Simulation summary

r2SCAN+rVV10 gives PbSiH3 (P-3m1) a volume of 19.9 Å³ per atom.
DFT (r2SCAN) gives Sc2Ir5GaB2 (P4/mbm) a formation energy of -0.91 eV per atom.
Experimentally, BiPO4 (P21/c) has a band gap of 3.87 eV (powder, diffuse reflectance). hybrid DFT (HSE06) gives bismuth phosphate (I41/a) a calculated least direct gap of 5.07 eV and a calculated band gap with spin-orbit coupling of 4.11 eV.
Experimentally, KNO3 (Pnma) has a volume of 15.96 Å³/atom (298 K, diffraction). r2SCAN+rVV10 predicts that alpha-potassium nitrate (Pnma) has a volume of 14.9 Å³ per atom.
DFT (r2SCAN) gives Ba3FeTiN4 (P2/c) a largest atomic moment of 2.63 μB, a magnetisation of 0.00 T and a lead of parallel spins over the best other order of -269 meV per magnetic atom.
r2SCAN+rVV10 gives HoMnPS (P-3m1) a volume of 21.6 Å³ per atom.
DFT (r2SCAN) gives BaSiO3 (Pbcm) a net magnetic moment of 0.00 μB per atom.
DFT (r2SCAN) gives Ta4Si (Cmmm) a net magnetic moment of 0.00 μB per atom.